DFT results

When cubic Cu3AsSe4 (P-43m, No. 215) is calculated with LDA, the cell volume per atom is 20.7 Å3/atom. When monoclinic MgHgZnCdTe4 (Cm, No. 8) is calculated with PBEsol+D3, the cell volume per atom is 32.2 Å3/atom. When LuGaAl2O6 (R3m) is calculated with AM05, the hole conductivity effective mass (directional harmonic mean) is 0.931 mₑ. We ran GGA-PBEsol on tetragonal KAg2PO4 (I-42m, No. 121) and found that its ΔHf is -1.47 eV atom⁻¹. We ran HSEsol on tetragonal LaScPt2Zn (I-4m2, No. 119) (biaxial ε∥ = -1.5%, (001) plane) and found that its frequency of the lowest Γ-point optical mode (negative values denote imaginary frequencies) is 75.49 cm-1. When trigonal Ga6N4PAs (P3m1, No. 156) is calculated with PET-OMAD-S (machine-learned potential), the elastic tensor component C44 is 59.88 GPa, the VRH Poisson's ratio is 0.288, the Vickers hardness HV from an empirical formula is 8.980 GPa, the longitudinal sound velocity vl (polycrystalline) is 5.957 km/s, the transverse elastic wave velocity in the polycrystal is 3.248 km/s and the Debye temperature from elastic wave velocities is 444.9 K. We ran MACE-MPA-0 (machine-learned potential) on Ca2AlAsO6 (Fm-3m) and found that its bulk modulus B is 163 GPa. We ran HLE17 on tetragonal Al5PAs4 (I-4, No. 82) and found that its calculated band-gap energy is 2.59 eV. When Cs2HgSe (Fm-3m) is calculated with SevenNet-0 (machine-learned potential) (remark: without LO-TO splitting), the ω_max(Γ) is 70 cm-1. We ran HSE on rhombohedral rubidium dichloroiodide (RbICl2) (R-3m, No. 166) and found that its ΔHf is -1.16 eV atom⁻¹. Measurements on RbICl2 (Pnma) find a formation enthalpy of -491.3 kJ/mol (powder, reaction calorimetry with aqueous silver nitrate). We ran GGA-PBEsol on trigonal TaW4Mo (P-3m1, No. 164) and found that its cell volume per atom is 15.9 Å3/atom. When BaAu2PbTe4 (I222) is calculated with r²SCAN, the a is 7.475 angstrom, the unit cell dimension b is 8.544 angstrom, the unit-cell edge length c is 8.965 angstrom, the density is 7.244 g/cm3 and the average nearest-neighbor distance is 2.782 angstrom.